Within vdW-DF-cx, CsCl-type HoRh is found to have a cell volume per atom of 19.0 Å³/atom. In experiments on HoRh (Pm-3m), the volume is 19.44 Å³/atom (diffraction).
Within BEEF-vdW, europium oxysulfate (C2/c, no. 15) is found to have a cell volume per atom of 13.2 Å³/atom. Experiment gives Eu2O2(SO4) (C2/c) a volume of 12.36 Å³/atom (diffraction).